Calculated properties

Calculations on Ca6HfSe7S (I4mm, tetragonal) with r2SCAN yield a directionally averaged hole effective mass (harmonic mean) of 0.540 m_0, a maximum zone-centre vibrational frequency of the computational cell of 270.4 1/cm and a mixing enthalpy with respect to Fm-3m Ca6HfS8 and Fm-3m Ca6HfSe8 of 3.202 meV/atom.
Calculations on AlNbO4 (Cmmm) with HSE06 yield an average volume per atom of 10.2 Å³/atom.
With PBEsol+DMFT, we obtain for Ca2NiPd (Fm-3m) (on the lattice of Ca2PtPd) a highest long-lived on-site d-electron moment in the paramagnetic (PM) phase of 0.113 Bohr magnetons, an instantaneous d-shell moment (maximum over sites) of 0.853 Bohr magnetons and a ratio of the quasiparticle effective mass to the band mass of 1.232.
With PBEsol, we obtain for La4SnS3 (I4/mmm) a K0 of 73 GPa.
Calculations on ZnIn4As4S (R3m, rhombohedral) with PBEsol (remark: without LO-TO splitting) yield an ω_max(Γ) of 297 1/cm.
Calculations on TiPtSTe3 (Pm, monoclinic) with HSE06+D3(BJ) yield a calculated energy gap of 0.00 eV.
Calculations on KLi2SbSe3S (Cm, monoclinic) with PBEsol yield an average volume per atom of 25.8 Å³/atom.
Calculations on MgV2S4 (C2/m) with rev-vdW-DF2 yield an average DOS within approximately ±0.2 eV of the Fermi level of 0.553 states/eV per atom.
Calculations on ordered HgSe0.4Te0.6 (R3m, rhombohedral) ([1-100] axis strained uniaxially by +0.75%) with LDA yield an average volume per atom of 31.6 Å³/atom.
As measured, LiBO2 (P21/c) has a formation enthalpy of -243.4 kcal/mol, or -2.639 eV/atom (298 K, solution calorimetry). Calculations on LiBO2 (C2/c) with r2SCAN+D3(BJ) yield a formation energy from the elements of -2.48 eV/atom.
Measurements on Mo (Im-3m) find a volume of 15.58 Å³/atom (diffraction). Calculations on Mo (Im-3m, cubic) with r2SCAN yield an average volume per atom of 15.6 Å³/atom.
With vdW-DF2, we obtain for MoMn2Al (Fm-3m, cubic) a calculated energy gap of 0.00 eV.
Calculations on VSe (Pnma, orthorhombic) with LDA (VWN) yield an average DOS within approximately ±0.4 eV of the Fermi level of 0.855 states/eV per atom.
Calculations on CaY3 (P4/mmm, tetragonal) with PET-OMat-S (machine-learned potential) yield an average volume per atom of 34.7 Å³/atom.
Calculations on Cd5S2Te3 (I-4m2) with HISS yield a calculated lowest direct band-gap energy E_dir of 1.758 eV.
With HSE06+D3, we obtain for 2H-GaS ([1-100]–[0001] shear strain: +3.6%) a lowest optical phonon frequency at Γ (imaginary shown as negative) of 14.70 1/cm.
With PBEsol, we obtain for YHfAu4 (P4/mmm, tetragonal) a formation energy from the elements of -0.74 eV/atom.
Calculations on Zn2SnSe4 (I-4, tetragonal) (pressurized to 6 GPa) with r2SCAN+D3(BJ)-ATM yield a ⟨ε∞⟩ of 7.674 and a polarization-averaged long-wavelength refractive index of 2.770.
With HSE06, we obtain for AlB2P3 (P3m1, trigonal) (remark: doubtful) a calculated energy gap of 0.48 eV.
Experiment gives In2S3 (β, tetragonal, spinel type, I41/amd) a smallest direct gap of 2.03 eV. Calculations on ε-In2S3 with GW (G₀W₀@LDA) yield a calculated lowest direct band-gap energy E_dir of 1.414 eV.
With HSE06, we obtain for AgCu2Br4 (I-4, tetragonal) a formation energy from the elements of -0.46 eV/atom.
Calculations on CsKPdH2 (I4mm, tetragonal) with LDA (remark: doubtful) yield a directionally averaged hole effective mass (harmonic mean) of 1.837 m_0.
With r2SCAN, we obtain for ordered Ca2AuSb0.5P0.5 (P2/m, monoclinic) an average volume per atom of 24.4 Å³/atom.
Calculations on TiSi3C4 (P3m1, trigonal) (pressurized to 7.5 GPa) with PBEsol yield an average volume per atom of 10.6 Å³/atom.